DFT results

r²SCAN+U, at the ground state's structure predicts that Al5La9S21 [No. 173] has an estimated depth of Ce³⁺'s 5d level below the conduction band of 0.19 eV. DD-r²SCANH with spin-orbit coupling gives HfBaSi3O9 [No. 188] an excess of the least direct gap over the band gap by DD-r2SCANH of 0.20 eV. r²SCAN+rVV10 predicts that a neutral missing Te atom in Ag3PmTe3 [No. 148] (Te-rich) has a defect formation energy of 2.05 eV. r²SCAN+rVV10 gives WHg2O4 [No. 15] a shear modulus of 20 GPa and a Young's modulus of 56 GPa. r²SCAN predicts that GaPd2Gd [No. 62] has an energy of formation of -0.89 eV per atom. r²SCAN predicts that Sn8NiZn7Cu16Se24S8 [No. 1] has a density of 5.43 g/cm³, an energy above competing phases of 18 meV/atom, a cohesive energy of 3.41 eV/atom and a states at Fermi level of 0.00 per eV per atom. r²SCAN predicts that Ti3O [P-31c] has a volume of 13.5 Å³ per atom. Experiment gives it a volume of 13.72 Å³/atom (diffraction). r²SCAN+D4 gives NbTeSe [No. 11] a bulk modulus of 40 GPa. r²SCAN+rVV10 predicts that a (001)-oriented surface of SnPb3 [No. 115] has a work function of 4.03 eV. r²SCAN predicts that a (11-20)-oriented surface of AlTiHf [No. 194] (remark: on (11−20), next to Hf and Ti) has a barrier to splitting adsorbed H2O in r2SCAN of 0.30 eV and a transition-state energy for splitting H2O in r2SCAN of -0.59 eV. r²SCANh gives La3GaO6 [Cmc21] an energy of formation of -3.37 eV per atom. HSE gives Na3SiO3(NH2) [P-1] a calculated band gap of 5.41 eV. r²SCAN gives Al4Ce3Si6 [No. 164] an energy of formation of -0.49 eV per atom. r²SCAN+rVV10 gives a neutral S vacancy in Tl3InS2 [C2/m] (S-rich) a defect formation energy of 1.99 eV. r²SCAN+rVV10 gives PdTa2Se6 [No. 12] a net moment of 0.00 μB per atom. r²SCAN predicts that Pr2SiN3 [No. 64] has a density of 6.68 g/cm³, an energy above competing phases of 29 meV/atom and a states at Fermi level of 0.26 per eV per atom. r²SCAN gives CoUGe [No. 62] a volume of 17.6 Å³ per atom. r²SCAN gives AlSnO3 [P-31m] a density of 4.66 g/cm³, an energy above competing phases of 122 meV/atom and a cohesive energy of 5.45 eV/atom. r²SCAN gives a (221)-oriented surface of ZnCu2Ho2 [No. 127] a surface energy of 1.22 J/m². r²SCAN predicts that CsDySiS4 [P212121] has a bulk modulus of 26 GPa. r²SCAN predicts that ZrDySb [No. 139] has a volume of 25.2 Å³ per atom. r²SCAN predicts that TiNi [Cmmm] (no spin) has a volume of 13.3 Å³ per atom. Experimentally, TiNi (P21/m) has a volume of 13.70 Å³/atom (diffraction). r²SCAN predicts that Ir2LaBa3O9 [No. 194] has an energy to give off O2 of 3.52 eV per molecule and a mass that the first step gives off as O2 of 1.1 %. r²SCAN gives Sr3Ga3Ge2NbO14 [P321] an energy of formation of -2.56 eV per atom. r²SCAN+rVV10 predicts that YSeI [No. 59] has a barrier to sliding of 4.90 meV/Å² and a barrier to sliding, at the harder gap if there are two of 4.90 meV/Å². band alignment in G0W0 (on r²SCAN's bands) gives the (010) surface of La2GaN3 [C2/c] (remark: about 1.5 eV more on a face of like energy) an ionisation energy by G0W0 of 3.04 eV and an electron affinity by G0W0 at the most stable face of 0.37 eV. a Pourbaix diagram (r²SCAN, with tabulated energies of ions and oxides) gives MoHf7O16 [No. 1] (pH: 7) a driving force to decompose in water at pH 7 and 1.23 V of 0.13 eV per atom, a share of its atoms other than O and H that dissolve or leave as gas at pH 7 and 1.23 V of 12 % and a volume of the solids with oxygen that it turns into at pH 7 and 1.23 V, over its own of 0.9. GGA-PBEsol predicts that a (001)-oriented surface of FeV23Sc4Ge24 [No. 5] has a surface energy of 2.06 J/m². r²SCAN predicts that AlCuTi [No. 74] has a density of 5.30 g/cm³, an energy above competing phases of 10 meV/atom, a cohesive energy of 4.45 eV/atom and a states at Fermi level of 0.46 per eV per atom. r²SCAN predicts that V3CaO5 [No. 63] has an elongation of the equilibrium shape of 1.22, a flatness of the equilibrium shape of 1.05, a share of the equilibrium shape on its main form of face of 35 %, a mean surface energy of the equilibrium shape of 1.32 J/m², a formation energy of a 5 nm particle of -2.617 eV per atom and a sphericity of the equilibrium shape of 0.896. the study of doping limits (r²SCAN, against HSE06's band edges) gives Zn3MoN4 [Pmn21] a n-type doping limit below the conduction-band bottom of 0.05 eV, a p-type doping limit above the valence-band top of 0.99 eV and a higher doping limit of 0.99 eV. r²SCAN predicts that a (110)-oriented surface of GaMg2Li [No. 225] (remark: on (110), nearest to Ga and Mg) has an energy of H2's fragments side by side in r2SCAN of -0.32 eV.